DFT results

| formula | symmetry | case | theory | remark | result | observed |
|---|---|---|---|---|---|---|
| In4GaAlSb6 | Cm, monoclinic | - | PET-MAD-S 1.6 (machine-learned potential) | - | formation energy -0.2 eV per atom | - |
| FeV4TaO12 | Cmmm, orthorhombic | - | PET-OMat-S (machine-learned potential) | not the ground state; without LO-TO splitting | ω_max(Γ) 824 cm-1 | - |
| cubic perovskite AlBiO3 | Pm-3m, cubic | at 10 GPa | r²SCAN+SOC | - | electron effective mass m* 0.22 mₑ | - |
| LiIn3 | Pm-3m | - | DFT (PBEsol) | - | density of states within about 0.2 eV of the Fermi energy 0.437 states/eV per atom; isotropic shear modulus μ (Hill approximation) 13.77 GPa; E_Hill 37.28 GPa; elastic modulus C11 63.00 GPa; elastic modulus C12 32.04 GPa; elastic modulus C44 12.74 GPa | - |
| Mn2PtNi5 | P4/mmm, tetragonal | -1% uniaxial strain along [100] | PET-OMat-S (machine-learned potential) | - | atomic volume 12 Å3/atom | - |
| ScGaN2 | P4/mmm, tetragonal | - | DFT-LDA | - | isotropic shear modulus μ (Hill approximation) 147.3 GPa; E_Hill 361.8 GPa; elastic modulus C11 450.9 GPa; elastic modulus C12 77.77 GPa; elastic modulus C13 143.4 GPa; elastic modulus C33 364.3 GPa | - |
| YScInN3 | Cmmm, orthorhombic | - | DFT (PBE) | - | electron effective mass m* 0.12 mₑ | - |
| Sn3Si7 | R3m | -3% biaxial strain in the (0001) plane | DFT (PBEsol) | - | out-of-plane strain ε⊥ for the (0001) orientation 1.599 % | - |
| Ce3ZrO8 | P4/mmm, tetragonal | - | PBE+U+D3(BJ)-ATM | - | atomic volume 13 Å3/atom | - |
| InTe | C2/m, monoclinic | - | PET-OMat-S+D3(BJ) (machine-learned potential) | - | formation energy -0.3 eV per atom | InTe (I4/mcm): formation enthalpy -0.373 eV/atom (298 K) |
| ScBN2 | P-6m2, hexagonal | - | rev-vdW-DF2 | - | atomic volume 14 Å3/atom | - |
| WMoS4 | - | freestanding sheet, +4% biaxial strain in its plane | Stillinger-Weber (force field) | - | strain energy Es 36.47 meV atom⁻¹; avg. in-plane σ2D (tension > 0) 4.697 N/m | - |
| RuNi3Si8 | P4/mmm, tetragonal | - | MACE-MPA-0 (machine-learned potential) | - | compression modulus 167 GPa | - |
| NbTiAl10 | R-3, rhombohedral | - | PET-OMAD-S (machine-learned potential) | - | formation energy -0.2 eV per atom | - |
| Sn2GeSi3N8 | Pm, monoclinic | +2.25% biaxial strain in the (001) plane | HSE06@PBE | - | calculated Eg 3.2 eV | - |
| MgCuCl4 | - | freestanding sheet | DFT (PBE) | - | workfunction 6.8 eV | - |
| inverse perovskite Sc3AlC | - | - | WC | doubtful | density of states within about 0.2 eV of the Fermi energy 0.216 states/eV per atom | - |
| CuCo2AlO4 | C2/m | +2% biaxial strain in the (001) plane, other dimensions held | DFT (PBE) | - | mean NN distance 1.922 angstrom; shortest Al–neighbor distance in the first coordination shell 1.910 angstrom; maximum first-shell bond length around aluminum 1.910 angstrom | - |
| PbBi2ZrO6 | R32, rhombohedral | at 6 GPa | mBJ | - | orientationally averaged effective hole mass (harmonic average) 0.710 mₑ | - |
| LuGaPAs | Pmm2 | +0.8% biaxial strain in the (010) plane | DFT (PBEsol) | without LO-TO splitting | ω_max(Γ) 310 cm-1 | - |
| Ag2Ga2SSe3 | P3m1, trigonal | on the lattice of In2Ga2SSe3 | PBE+D3(BJ) | without LO-TO splitting | ω_max(Γ) 276 cm-1 | - |
| Mo2SSeTe2 | P3m1, trigonal | +2% biaxial strain in the (0001) plane, other dimensions held | rev-vdW-DF2 | doubtful: the gap is so narrow that the bands may be crossed or inverted | calculated Eg 0.0 eV | - |
| GeSi5C5Sn | Cm, monoclinic | - | SCAN | - | density of states within about 0.4 eV of the Fermi energy 0.090 states/eV per atom | - |
| LaFeO3 | Pm-3m, cubic | at 1.5 GPa | PET-OMat-S (machine-learned potential) | - | atomic volume 12 Å3/atom | LaFeO3 (Pnma) at ambient pressure: volume 12.10 Å³/atom (50 K, diffraction) |